Within PBEsol, Sr2TiZrO6 in C2/m is found to have a static dielectric constant of 80.0.
Within MS-PBEl, Ir8PdPt intermetallic in P4/m, no. 83 is found to have a volume of 14.1 Å³/atom.
YSe2 (yttrium selenide) in P4/nmm, no. 129 was studied in PET-MAD-S 1.6 (machine-learned potential), where its volume equals 22.8 Å³/atom.
Within rVV10, Heusler-type Mn3Si (under uniaxial strain of -3.6% in the [001] direction, other dimensions fixed) (remark: doubtful) is found to have a theoretical band gap of 0.00 eV. Measurements on unstrained Mn3Si (Fm-3m) find a band gap of 0 eV (metallic, no gap).
AsBa2Li2P in P-6m2, no. 187 was studied in PET-OMat-S+D3(BJ) (machine-learned potential), where its lowest optical phonon at the zone centre (negative if imaginary) equals 64.41 cm⁻¹, its mean lattice thermal conductivity at 300 K equals 2.354 W/(m K), its lattice thermal conductivity across the c axis at 300 K equals 2.406 W/(m K), its lattice thermal conductivity along the c axis at 300 K equals 2.250 W/(m K) and its mean lattice thermal conductivity at 300 K with a single isotope of each element equals 2.365 W/(m K).
Within r²SCAN, LiH (lithium hydride) in R3m, no. 160 ((0001) biaxial strain, ε = -1.5%) is found to have a volume of 7.9 Å³/atom. As measured, unstrained LiH (Fm-3m) has a volume of 8.16 Å³/atom (diffraction).
Pt3S2Se6 in P1, no. 1 was studied in PBEsol, where its bulk modulus equals 66 GPa.
Within r²SCAN, In3N2P in P3m1, no. 156 (uniaxial strain ∥ [11-20]: +2%) is found to have a lattice constant a of 3.735 Å, a lattice constant c of 18.33 Å, a density of 5.971 g/cm³, a mean distance to the nearest neighbour of 2.246 Å, a shortest distance from In to its first shell of neighbours of 2.167 Å and a longest distance from In to its first shell of neighbours of 2.515 Å.
Hg2S3TeZn2 in P3m1, no. 156 was studied in r2SCANh (remark: doubtful: the run may have ended in a false, metastable or unconverged electronic or spin state), where its theoretical band gap equals 0.30 eV.
Within MACE-MPA-0 (machine-learned potential), Ba2CoAgC (barium cobalt silver carbide) in P4/mmm, no. 123 is found to have a lowest optical phonon at the zone centre (negative if imaginary) of 24.33 cm⁻¹.
Within optB86b-vdW, Fe2Pt2Ga intermetallic in C2/m, no. 12 is found to have a net magnetic moment of 1.11 μB/atom.
Within evGW@r2SCAN, K2GaH5 (potassium gallium hydride) in P4/mmm, no. 123 is found to have a theoretical smallest direct gap of 4.356 eV.
Within RS-DDH, AlB3N4 in Cm, no. 8 (uniaxial strain ∥ [100]: +1.6%) is found to have a theoretical smallest direct gap of 4.774 eV.
MgZnO2 in P-3m1 (-0.5% uniaxial strain along [0001]) was studied in r²SCAN, where its energy relative to the unstrained cell equals 0.238 meV/atom and its uniaxial stress, positive in tension equals -1.506 GPa.
Nb2Fe intermetallic in P-3m1, no. 164 was studied in MACE-MPA-0 (machine-learned potential) (remark: without LO-TO splitting), where its highest zone-center phonon frequency equals 244 cm-1.
Within r²SCAN, Cs2Rb2TlBr5 (cesium rubidium thallium bromide) in C2, no. 5 is found to have a formation energy of -1.88 eV/atom.